Simulation summary

- YAg in Pm-3m: PET-OMAD-S (machine-learned potential) K<sub>0</sub> 68 GPa; vs experimental value: bulk modulus = 70.1 GPa (single crystal, from measured single-crystal elastic constants)
- TiRuGe in P4/nmm: DFT-PBEsol K<sub>0</sub> 147 GPa